Calculated properties

Ga3Al3P2Sb4 (P3m1), on the lattice of Ga3Al3As2Sb4
functional: DFT (LDA)
calculated Eg: 0.00 eV

CrC (Fm-3m), +1.6% biaxial strain in the (110) plane, other dimensions held
functional: SOGGA
calculated Eg: 0.00 eV

Zr2Ta3Ir (No. 166)
functional: optB88-vdW
calculated Eg: 0.00 eV

ordered YSc0.5In0.5N2 (No. 65), -1% [010] uniaxial strain
functional: RS-DDH
calculated Eg: 1.59 eV

HfO2 (No. 29), biaxially strained by -2% in the (001) plane
functional: DFT-HSE06
calculated Eg: 6.04 eV
experiment: HfO2 (phase not stated): band gap = 6.0 eV (gate oxide)

Ba2TaSnO6 (No. 123), at p = 4 GPa
functional: HSE03
calculated Eg: 0.00 eV

ordered Al0.25Sc0.25In0.5N (No. 8)
functional: DFT (LDA)
calculated Eg: 1.55 eV

MgPbSSe (No. 123), at the lattice parameters of MgCdSSe
functional: DFT-HSE06
calculated Eg: 0.00 eV

ordered SnS0.5Se0.5Te (No. 156), biaxially strained by +1% in the (0001) plane
functional: DFT (LDA)
calculated Eg: 0.00 eV

Bi2Te3 (No. 167)
functional: DFT-HSE06
calculated Eg: 0.81 eV
experiment: Bi2Te3 (rhombohedral, R-3m): band gap = 0.14 eV

VTl2F4 (No. 139), biaxially strained by +0.8% in the (001) plane
functional: DFT-HSE06
remark: doubtful
calculated Eg: 1.30 eV

Ga2Sb (P63/mmc), +2.4% uniaxial strain along [0001]
functional: DFT-HSE06
calculated Eg: 0.00 eV

ordered In0.5Al0.5N (No. 166), at p = 6 GPa
functional: r2SCAN0
calculated Eg: 4.47 eV
experiment: In0.5Al0.5N (alloy, wurtzite, P63mc): optical gap = 2.56 eV (film, sputtered on sapphire, degenerate n-type 10^20-10^21 cm-3, Burstein-Moss shifted)

ordered Hg0.5Zn0.5Se0.5S0.5 (No. 9), +1.2% [010] uniaxial strain
functional: TASK
calculated Eg: 1.36 eV

Zn3Al (No. 12), biaxially strained by +2% in the (010) plane
functional: DFT-PBEsol
calculated Eg: 0.00 eV

Ca2V2O7 (No. 2), biaxially strained by +1% in the (001) plane
functional: HSEsol
calculated Eg: 4.48 eV
experiment: unstrained Ca2V2O7 (P-1): band gap = 2.67 eV (powder, UV-visible absorption edge)

ordered Ge0.5Sn0.5Se0.5Te0.5 (No. 166)
functional: rVV10+U
calculated Eg: 0.00 eV

B3As2Sb (No. 156), (10-10) in-plane biaxial strain of -2.25%, no out-of-plane cell relaxation
functional: B3PW91
calculated Eg: 1.65 eV

CdNbCu4 (No. 216)
functional: DFT-HSE06
calculated Eg: 0.00 eV

AuB4 (R-3m)
functional: DFT-r2SCAN
calculated Eg: 0.00 eV

MoWB (Cmcm), on the lattice of NbWB
functional: DFT-HSE06
calculated Eg: 0.00 eV

Hg2Zn4S3Se3 (No. 156)
functional: evGW0@PBEsol
calculated Eg: 1.29 eV

ordered Ba0.5Ca0.5Ag2S2 (No. 12)
functional: optB88-vdW
calculated Eg: 0.68 eV

TaTi2S5Se (No. 156)
functional: HSE06+D3(BJ)
calculated Eg: 0.00 eV

YSeI (No. 59), biaxially strained by -3% in the (001) plane
functional: DFT (LDA)
calculated Eg: 1.66 eV

Sr4AsSbBr2 (P2/m)
functional: DFT-r2SCAN
calculated Eg: 1.39 eV

NbS2 (C2/m)
functional: HSE06+D3(BJ)
calculated Eg: 0.00 eV
experiment: NbS2 (2H, P63/mmc): band gap = 0 eV (a metal, no gap)

KGaC (No. 194)
functional: AM05
remark: doubtful: the gap is so narrow that the bands may be crossed or inverted
calculated Eg: 0.07 eV

ringwoodite (Mg2SiO4), biaxially strained by -1.2% in the (001) plane
functional: optB88-vdW
calculated Eg: 5.02 eV
experiment: unstrained Mg2SiO4 (forsterite, Pnma): band gap = 7.8 eV

perovskite KZnF3 (Pm-3m)
functional: DFT-r2SCAN
calculated Eg: 4.58 eV

GdHBr2 (No. 194), at the lattice parameters of ErHBr2
functional: LDA (VWN)
calculated Eg: 1.42 eV

ordered ZnS0.2Se0.6Te0.2 (No. 160)
functional: r2SCAN+rVV10
calculated Eg: 0.86 eV